- ScMgAl2B2C2 (P3m1): DFT (r2SCAN) volume per atom 11 Å³ per atom
- YPt2Al (R-3m, #166): DFT-PBE volume per atom 18 Å³ per atom
- ZrPd2Si2 (I4/mmm), no spin: DFT-PBE volume per atom 16 Å³ per atom
- CsTl2F3 (Cmcm, #63): HSEsol volume per atom 26 Å³ per atom
- MgMnHg2 (Fm-3m, #225): DFT (r2SCAN) volume per atom 19 Å³ per atom
- hexagonal close-packed Sr: DFT (r2SCAN) volume per atom 57 Å³ per atom; vs observed: Sr (Fm-3m): volume = 56.32 Å³/atom (diffraction)
- rhombohedral TiF3 (R-3c): DFT (r2SCAN) volume per atom 14 Å³ per atom; vs observed: volume = 14.53 Å³/atom (diffraction)
- tetragonal spinel ZnMn2O4: r2SCAN+U volume per atom 11 Å³ per atom; vs observed: volume = 10.80 Å³/atom (diffraction)
- NaLaTiO4 (I4mm, #107): hybrid DFT (HSE06) volume per atom 13 Å³ per atom
- ordered CsIn0.5Ga0.5F3 (Fm-3m, #225): DFT (r2SCAN) volume per atom 19 Å³ per atom
- CaMn2Cu3P3 (Amm2, #38): DFT (r2SCAN) volume per atom 15 Å³ per atom
- Li5P3O4N4 (P1): DFT (r2SCAN) volume per atom 9 Å³ per atom
- Cs2RbBiF6 (Fm-3m, #225): DFT-PBE volume per atom 25 Å³ per atom; vs observed: volume = 22.96 Å³/atom (diffraction)
- CeMgF6 (R-3, #148): r2SCAN+U volume per atom 16 Å³ per atom
- scheelite CeNbO4: DFT-PBE volume per atom 14 Å³ per atom; vs observed: CeNbO4 (C2/c): volume = 13.54 Å³/atom (100 K, diffraction)
- Li7Mn2O9 (Cm, #8): r2SCAN+U volume per atom 8 Å³ per atom